First-principles data

Ti₂TaRu₆Al₃ in P3̄m1
functional: DFT-HSE06
remark: doubtful: it includes the strain energy of another functional's geometry
formation energy: -0.99 eV per atom

kagome-staircase nickel orthovanadate
functional: DFT-HSE06
calculated maximum bandgap in the neighbourhood of the Fermi energy: 3.678 eV
calculated energy separation between the highest filled and lowest empty states: 3.678 eV
maximum local spin moment: 1.734 μB
experiment: band gap = 2.35 eV (Kagome staircase, commensurate antiferromagnetic state, single crystal, 1.6 K, optical absorption), ordered moment = 2.28 μB (single crystal, for Ni, 0.1 K, single-crystal neutron diffraction)

Hf₃Ti₂Se₁₀ in P3̄m1, neutral vacancy on the Se sublattice (site 1 of 5), 45-atom cell
functional: rVV10
electronic DOS in a window of about ±0.4 eV centered on the Fermi energy: 0.412 states/eV per atom

YNi₂Cu₄, (101)-oriented slab, about 8 Å thick (on the ordered crystal's own axes), with Ag for the outermost Cu
functional: DFT-PBEsol
electronic DOS in a window of about ±0.2 eV centered on the Fermi energy: 0.613 states/eV per atom

LaRhPdGa₂ in I4̄m2, substitutional Ge on the Ga site, 1 in 10
functional: DFT-HSE06
electronic DOS in a window of about ±0.4 eV centered on the Fermi energy: 0.457 states/eV per atom

HgZn₃STe₃ in Amm2, (010)-oriented surface, 8.5 Å film
functional: DFT-PBEsol
IP: 5.14 eV

TiNbPd₁₄ in Cmmm
functional: DFT-r2SCAN
V/N: 15.0 Å³/atom

ilmenite CdSnO3 in R-3
functional: DFT-r2SCAN
V/N: 13.1 Å³/atom

Y₂CuGa in P4/mmm, (110)-oriented surface, 12.1 Å film
functional: r2SCAN+SOC
workfunction: 3.51 eV

Cs2LiAlH6 in Fm-3m
functional: DFT-PBEsol
formation energy: -0.27 eV per atom

dititanium carbide (Ti₂C) in I4₁/amd, substitutional Si on the C site, 1 in 8
functional: DFT-PBEsol
electronic DOS in a window of about ±0.4 eV centered on the Fermi energy: 0.607 states/eV per atom

LiUBO₅ in P2₁/c
functional: DFT-PBEsol
unit cell dimension a: 5.792 Å
lattice constant b: 10.56 Å
lattice parameter c: 6.823 Å